Computed values

At the r²SCAN level, Mo_Ta (site 1 of 2) in Ta₃Nb₄ (I4/mmm, #139) (1 of 15 replaced) shows a cell parameter a of 3.300 angstrom, a length of lattice vector c of 23.08 angstrom, a mean distance between the dopant and its 8 nearest neighbours of 2.804 angstrom and a relative change in mean atomic volume of -0.443 %.

At the HSE06 level, the (101) surface of TiNi2Si3 (I4/mmm) (7.3 Å film) shows a vacuum work function of 4.49 eV.

According to optPBE-vdW, Mg2TiPd9 (P4/mmm) has a density of states N(E) averaged over approximately EF ± 0.4 eV of 0.860 states/eV per atom.

According to SCAN+rVV10, a (001) slab of orthorhombic perovskite ZnGeO₃ (10.0 Å thick) has an electron affinity of 5.46 eV.

At the B3PW91 level, ZrO₂ (P4/nbm, #125) shows a calculated band gap of 6.03 eV. In the lab, ZrO2 (P21/c) shows a band gap of 5.5 eV.

At the r²SCAN level, CoS₂ (Pa3̄, #205) shows a cell parameter a of 5.523 angstrom, a ρ_calc of 4.850 g cm⁻³, a mean NN distance of 2.166 angstrom and an average bond length from S to its 4 closest atoms of 2.263 angstrom. Experiment gives it a = 5.535 Å (pyrite, powder XRD) and a density of 4.8213 g/cm³ (cattierite, X-ray density).

At the r²SCAN level, a (100) slab of TiSiC₂ (P4̄m2, #115) (7.9 Å thick) shows a mean NN distance of 1.897 angstrom, a slab thickness between the outermost nuclei of 6.529 angstrom and a shortest interatomic distance of 1.808 angstrom.

At the r2SCAN+SOC level, TiV₅Sb₂ (P4̄m2, #115) shows a density of states N(E) averaged over approximately EF ± 0.4 eV of 0.999 states/eV per atom.

At the HSE06 level, a (110) slab of YScAuAg (P4mm, #99) (7.3 Å thick) shows a calculated band gap of 0.00 eV.

At the PET-MAD-S 1.6 (machine-learned potential) level, Ba₂SrS₃ (P3̄m1, #164) shows a lowest ω_opt(Γ) (< 0 if imaginary) of 67.99 cm-1.

At the r2SCAN+rVV10 level, Y₆NiBr₁₀ (P1̄, #2) shows a formation energy from the elements of -2.00 eV/atom.

At the MACE-MPA-0 (machine-learned potential) level, a (100) slab of InGaAl₂P₄ (I4̄2m, #121) (13.9 Å thick) shows a specific surface energy of 1.01 J/m2.

At the PET-MAD-S 1.6 (machine-learned potential) level, RaMg₂S₃ (Immm, #71) shows a G_VRH of 32.78 GPa, an aggregate Young's modulus Y (VRH) of 82.56 GPa, a Poisson's ratio νH in the Hill approximation of 0.259, a speed of sound (longitudinal, polycrystalline) of 4.867 km/s, a transverse acoustic velocity vT in polycrystalline form of 2.775 km/s and a Debye temperature from elastic constants of 317.8 K.

According to HSE06+D3, Al₂Te₂ClI (P1, #1) has a reciprocal of the direction-averaged inverse hole effective mass of 0.632 mₑ.

At the PBEsol+DMFT level, W substituting for Mo (next to 2 N) in Ta3Mo3CN3 (P4mm) (1 in 12) shows a maximum PM-phase persistent d-shell moment of 0.156 μ_B and an instantaneous d-shell moment (maximum over sites) of 1.735 μ_B.

At the r2SCAN+rVV10 level, Nb_Ti in TiCoPtAl (R3m, #160) (1 of 8 replaced) (remark: doubtful) shows a substitution energy E_sub of 1.32 eV.

At the r²SCAN level, a (100) slab of InBiO₄ (Cmmm, #65) (10.2 Å thick) shows a mean NN distance of 2.085 angstrom, a slab thickness between the outermost nuclei of 9.432 angstrom and a shortest interatomic distance of 2.022 angstrom.

According to mBEEF, Ga₂AlBP₄ (P3m1, #156) has a calculated width of the largest electronic gap close to EF of 1.124 eV and a calculated HOMO-LUMO gap of 1.124 eV.

According to BEEF-vdW, SrIr2GaSn (P4/nmm) has a density of states N(E) averaged over approximately EF ± 0.4 eV of 0.440 states/eV per atom.

According to MS-PBEl, neutral V_Ta in Ta₂Mo₃ (R3̄m, #166) (supercell of 35 atoms, under tantalum-rich conditions) (remark: doubtful: it includes the strain energy of another functional's geometry) has a defect formation enthalpy ΔHf of 4.73 eV.

At the PBEsol level, neutral Nb_Ta (site 1 of 2) in Ta₂NbV₃N₆ (P6̄, #174) (vs. pure elements, 36 atoms/cell) shows a defect formation enthalpy ΔHf of 0.11 eV.

At the r²SCAN level, Fe substituting for Ni in Ta3Ni (Pm-3n) (1 in 8) shows a cell parameter a of 5.062 angstrom, a mean distance between the dopant and its 12 nearest neighbours of 2.813 angstrom and a relative change in mean atomic volume of -0.123 %.

According to HISS, a (001) slab of Fe₂CoPt₃ (P2/m, #10) (13.0 Å thick) has a density of states N(E) averaged over approximately EF ± 0.2 eV of 0.330 states/eV per atom, a near-EF spin polarization of -28.93 % and a maximum atom-resolved spin moment of 3.515 μ_B.

According to PBEsol, a (101̄0) slab of MgYPd (P6̄2m, #189) (19.2 Å thick) has a vacuum work function of 3.17 eV.

According to PBEsol, Cs₄IrS₃O (P1, #1) (remark: not the ground state) has a mean nearest-neighbor distance dNN(S) of 2.313 angstrom.

At the PBEsol level, a (0001) slab of Co₃Zn₂Ge₂ (R3̄m, #166) (6.4 Å thick) shows a specific surface energy of 1.55 J/m2.

According to HSE06, Cd₂SnGeP₂As₂ (C2, #5) has a formation energy from the elements of -0.17 eV/atom.

According to PBEsol, Ge substituting for Ni (6-fold site) in GdNi7O12 (Im-3) (1 in 14) has a cell parameter a of 7.121 angstrom, a mean distance between the dopant and its 6 nearest neighbours of 1.901 angstrom and a relative change in mean atomic volume of 0.686 %.

At the PBEsol level, a (100) slab of Ag₃Zn₄Al₄ (P1̄, #2) (4.7 Å thick) shows a specific surface energy of 1.06 J/m2.

At the PBEsol level, Y₂ZnAl (P4/mmm, #123) (remark: without LO-TO splitting) shows a highest-frequency Γ mode without LO–TO splitting of 238 cm-1.

At the PBEsol level, Pt substituting for Cu in PdCu4Sb (F-43m) (1 in 16) shows a density of states N(E) averaged over approximately EF ± 0.4 eV of 0.430 states/eV per atom.

At the PBEsol level, Pt_Co in L12 TiCo₃ (1 of 24 replaced) shows a cell parameter a of 3.546 angstrom, a mean distance between the dopant and its 12 nearest neighbours of 2.562 angstrom and a relative change in mean atomic volume of 1.553 %.